Calculated properties

At the PBE level, Ba1 Cs4 Mn1 Se4 in I-4 shows a largest atomic moment of 4.17 μB, a magnetisation of 0.00 T and a lead of parallel spins over the best other order of -1 meV per magnetic atom.

According to PBE, Gd1 Mn1 O3 in Pnma has a largest atomic moment of 6.77 μB, a magnetisation of 0.59 T and a lead of parallel spins over the best other order of -29 meV per magnetic atom.

According to r2SCAN, K1 O5 P1 Tc1 in Cm has a largest atomic moment of 1.10 μB, a magnetisation of 0.00 T and a lead of parallel spins over the best other order of -124 meV per magnetic atom.

According to r2SCAN+rVV10, Ga1 Gd1 I1 in P-3m1 has a largest atomic moment of 7.11 μB, a magnetisation of 0.00 T, a size of the spin polarisation at Fermi level of 0.0 % and a lead of parallel spins over the best other order of -13 meV per magnetic atom.

According to PBE, Gd<sub>2</sub>NiMnO<sub>6</sub> double perovskite has a largest atomic moment of 6.78 μB, a magnetisation of 0.93 T and a lead of parallel spins over the best other order of -8 meV per magnetic atom. In the lab, it shows a saturation moment per atom of 1.89 μB (monoclinic double perovskite P21/n, ceramic, 2 K, SQUID-VSM isothermal magnetisation).

According to r2SCAN, Ta4VAs4P in P63/mmc has a largest atomic moment of 1.59 μB, a magnetisation of 0.00 T, a size of the spin polarisation at Fermi level of 0.0 % and a lead of parallel spins over the best other order of -157 meV per magnetic atom.

According to r2SCAN+U, CrMoF6 in R-3 has a largest atomic moment of 2.38 μB, a magnetisation of 0.00 T and a lead of parallel spins over the best other order of -8 meV per magnetic atom.

At the r2SCAN+U level, La3Mn2Sb3O14 in R-3m shows a largest atomic moment of 4.28 μB, a magnetisation of 0.00 T and a lead of parallel spins over the best other order of -1 meV per magnetic atom.

At the r2SCAN+U level, Li2FeGeO4 in Cm shows a largest atomic moment of 3.40 μB, a magnetisation of 0.00 T and a lead of parallel spins over the best other order of -35 meV per magnetic atom.

According to PBE, MnNiSi in F-43m has a largest atomic moment of 2.86 μB, a magnetisation of 0.86 T, a size of the spin polarisation at Fermi level of 100 % and a lead of parallel spins over the best other order of 139 meV per magnetic atom. Experiment gives MnNiSi (Pnma) a net moment of 0.873 μB/atom.

According to r2SCAN+U+rVV10, LiTiCl3 in F222 has a largest atomic moment of 1.55 μB, a magnetisation of 0.00 T and a lead of parallel spins over the best other order of -14 meV per magnetic atom.

According to PBE, NaMn3O6 in P1 has a largest atomic moment of 3.58 μB, a magnetisation of 0.21 T and a lead of parallel spins over the best other order of -62 meV per magnetic atom.

According to r2SCAN+U+rVV10, Ag1 I6 Mn1 Ti1 in P312 (remark: the magnetic order is undecided) has a largest atomic moment of 4.62 μB, a magnetisation of 0.23 T and a lead of parallel spins over the best other order of 0.0 meV per magnetic atom.

According to r2SCAN+U, F5 Fe1 O1 Sb1 in Imma has a largest atomic moment of 3.39 μB, a magnetisation of 0.00 T and a lead of parallel spins over the best other order of -21 meV per magnetic atom.

According to r2SCAN, B4 Eu1 W1 in Cmmm has a largest atomic moment of 6.39 μB, a magnetisation of 1.08 T, a size of the spin polarisation at Fermi level of 72 % and a lead of parallel spins over the best other order of 19 meV per magnetic atom.

At the r2SCAN+rVV10 level, F4 Rb1 Tc1 in C2/c shows a largest atomic moment of 2.27 μB and a magnetisation of 0.47 T.

According to PBE, Mn5 Pt1 Sn2 in P4/mmm has a largest atomic moment of 3.16 μB, a magnetisation of 0.00 T, a size of the spin polarisation at Fermi level of 0.0 % and a lead of parallel spins over the best other order of -60 meV per magnetic atom.

At the HSE06 level, CuMnTeI in I212121 shows a largest atomic moment of 4.49 μB, a magnetisation of 0.00 T and a lead of parallel spins over the best other order of -31 meV per magnetic atom.

According to PBE, Cl6 Co1 Ni2 in P-31m has a largest atomic moment of 2.51 μB, a magnetisation of 0.00 T and a lead of parallel spins over the best other order of 0.0 meV per magnetic atom.

According to r2SCAN+rVV10, I1 In1 S3 Ta1 in Pca2<sub>1</sub> (remark: the magnetic order is undecided) has a largest atomic moment of 0.29 μB, a magnetisation of 0.04 T and a size of the spin polarisation at Fermi level of 56 %.

According to r2SCAN, I1 Na3 Ni2 O4 in P2<sub>1</sub>/m (remark: the magnetic order is undecided) has a largest atomic moment of 0.86 μB, a magnetisation of 0.16 T and a lead of parallel spins over the best other order of 0.0 meV per magnetic atom.

At the HSE06 level, Ca2 Fe1 Li1 N2 in P4<sub>2</sub>/mcm shows a largest atomic moment of 2.55 μB and a magnetisation of 0.00 T.

At the r2SCAN+U level, Cr1 H2 Mn1 O4 in Fdd2 shows a largest atomic moment of 3.37 μB, a magnetisation of 0.00 T and a lead of parallel spins over the best other order of -33 meV per magnetic atom.

According to r2SCAN+U, Li2 Mn5 O11 in C2/m has a largest atomic moment of 2.70 μB, a magnetisation of 0.00 T and a lead of parallel spins over the best other order of -12 meV per magnetic atom.